Computed values

Compound; Symmetry; System; Method; Cell volume per atom [Å^3/atom]; lab value
NaCuAlS₃; Imm2; -; MACE-MPA-0 (machine-learned potential); 18; -
Cd5S4Te; I4/m; -; PBEsol; 21; -
Al3PAs2; Cmc21; +1.5% uniaxial strain along [010]; GFN1-xTB (tight binding); 22; -
Pd₃Ag₃Sn₂; Pmm2; biaxially strained by +3% in the (001) plane; MACE-MPA-0 (machine-learned potential); 18; -
NiCuSn2; P-3m1; -; PBE; 18; -
Mg₂TiGeO₆; R3; -; r²SCAN; 10; -
Cd₃TeS₂; Cmc2₁; -; r²SCAN; 28; -
ZnAuInO4; R3m; -; MACE-MPA-0 (machine-learned potential); 14; -
Fe₂CoAg; Pmmm; -; EAM (force field); 13; -
BaPbSn2O6; P4/mmm; +1.6% biaxial strain in the (001) plane; SevenNet-0 (machine-learned potential); 15; -
ordered In₀.₅Ga₀.₅Te; I222; biaxially strained by -1.5% in the (001) plane; vdW-DF-C09; 29; -
delta2-MoN; -; biaxially strained by +0.75% in the (10-10) plane; PBE; 10; unstrained MoN (P63mc): volume = 10.01 Å³/atom (diffraction)